{"formula": "Al₃GaN₄", "sg": "Pm3̄m", "case": "under biaxial strain of +0.75% in the (001) plane", "xc": "HSE06@PBE", "computed band gap [eV]": 3.04, "measured": "Al3GaN4 (alloy, P63mc): band gap = 5.2 eV (film, doped, 295 K, photoluminescence)"}
{"formula": "Au2In3Sb", "sg": "R3m", "case": "-1.5% biaxial strain in the (0001) plane", "xc": "PBEsol", "remark": "doubtful", "energy relative to the unstrained cell [meV/atom]": 2.352}